V₂BeB₆ (space group #191); r²SCAN; volume 7.6 Å³ per atom
PON (space group #155); GGA-PBE; volume 14.8 Å³ per atom
Fe3NiAs2 (space group I-42d); r²SCAN; volume 14.0 Å³ per atom
Pb2BeO3 (space group R32); r2SCAN+rVV10; volume 19.1 Å³ per atom
CaYNiSi₂ (space group #12); r²SCAN; volume 19.2 Å³ per atom
TaNiB (space group #189); GGA-PBE; volume 11.1 Å³ per atom
CaBi₂Ta₂O₉ (space group #42); r²SCAN; volume 13.8 Å³ per atom [lab value: CaBi2Ta2O9 (Cmc21): volume = 13.21 Å³/atom (diffraction)]
Co₂O(SO₄) (space group #141); r2SCAN+U+rVV10; volume 11.2 Å³ per atom
CuSi₂P₃ (space group #36); r²SCAN; volume 17.8 Å³ per atom
WSe2 (space group P63/mmc); r2SCAN+D4; volume 21.8 Å³ per atom
Tl₃WO₃F₃ (space group #7); r2SCAN+rVV10; volume 17.8 Å³ per atom
Na3Ni2SbO6 (space group C2/m); r2SCAN+U; volume 10.8 Å³ per atom
MgMnCu₄H (space group #216); r²SCAN; volume 12.5 Å³ per atom
Lu5Ni13 (space group R-3m); GGA-PBE; volume 14.3 Å³ per atom
RuIrCu₂Zn₄ (space group #38); r²SCAN; volume 12.9 Å³ per atom
Cs₂(ClO₄)₂·H₂O (space group #1); r2SCAN+rVV10; volume 16.2 Å³ per atom